Simulation summary

DFT (LDA) predicts that BeCd4Zn3Te8 (Pm) (ε_biax = -2% in the (100) plane) has a cell volume per atom of 28.4 Å3/atom.

When Mo (Im-3m) is measured, the volume is 15.57 Å³/atom (diffraction). optB88-vdW gives Mo (molybdenum) (Im-3m) a cell volume per atom of 15.8 Å3/atom.

DFT-PBEsol predicts that Mn3Cd3O8 (C2/m) (+0.75% uniaxial strain along [010]) has a cell volume per atom of 12.0 Å3/atom.

As measured, unstrained Pd3Sn (Pm-3m) has a volume of 15.61 Å³/atom (diffraction). MACE-MPA-0+D3(BJ) (machine-learned potential) gives L12 Pd3Sn (ε_[111] = +1%, uniaxial) a cell volume per atom of 16.1 Å3/atom.

DFT-PBEsol predicts that ScBa2Ag3O7 (Pmmm) (pressure: 8 GPa) has a cell volume per atom of 13.8 Å3/atom.

SevenNet-0 (machine-learned potential) gives Si2GeO6 (C222) (ε_biax = -2.4% in the (001) plane) a cell volume per atom of 14.6 Å3/atom.

PET-OMAD-S (machine-learned potential) predicts that Sn2Ge2C (Cm) has a cell volume per atom of 21.4 Å3/atom.

DFT-PBEsol predicts that orthorhombic zinc silicon nitride (Pna2_1) (pressure: 5 GPa) has a cell volume per atom of 10.0 Å3/atom.

DFT-PBEsol predicts that Si5Ge3 (P-43m) has a cell volume per atom of 20.9 Å3/atom.

DFT-PBE predicts that Ag2InAlO4 (P1) has a cell volume per atom of 13.3 Å3/atom.

GFN1-xTB (tight binding) predicts that In8P3As5 (P2) has a cell volume per atom of 27.4 Å3/atom.

DFT-r2SCAN gives CuPt-ordered In2PAs (ε_[0001] = -0.5%, uniaxial) a cell volume per atom of 27.0 Å3/atom.